Computed values

orthorhombic iodine [Cmce, #64]
functional: HSE06+D3
volume per atom: 45.6 A^3/atom
experiment: volume = 42.63 Å³/atom (diffraction)

Al4GaP4As [R3m, #160]
functional: GFN1-xTB (tight binding)
volume per atom: 21.6 A^3/atom

CdCu2GeTe4 [I-42m, #121]
functional: N12
volume per atom: 28.3 A^3/atom

TaKO2 [P6_3/mmc, #194]
functional: DFT (PBEsol)
volume per atom: 12.3 A^3/atom

Sn3TiSSe7 [P3m1, #156], -0.75% (0001) biaxial strain
functional: HSE06+D3
volume per atom: 25.0 A^3/atom

PtCo4Fe5 [P4/mmm, #123]
functional: MACE-MPA-0 (machine-learned potential)
volume per atom: 12.2 A^3/atom

LaBa2SbO6 [R-3, #148], -0.5% (0001) biaxial strain
functional: DFT (PBEsol)
volume per atom: 15.8 A^3/atom

SbBi3 [Im-3m, #229]
functional: MACE-MPA-0 (machine-learned potential)
volume per atom: 33.8 A^3/atom

Ti3STe5 [P3m1, #156], +2% (0001) biaxial strain
functional: r2SCAN+D3(BJ)
volume per atom: 26.4 A^3/atom

InS (indium monosulfide) [P6_3/mmc, #194]
functional: r2SCAN+D3(BJ)
volume per atom: 26.5 A^3/atom
experiment: InS (Pnnm): volume = 23.29 Å³/atom (diffraction)

Hg3CdBe3S7 [R3m, #160], -1% uniaxial strain parallel to [0001]
functional: DFT (r2SCAN)
volume per atom: 20.5 A^3/atom

Ag2Te3 [Immm, #71]
functional: DFT (PBEsol)
volume per atom: 27.6 A^3/atom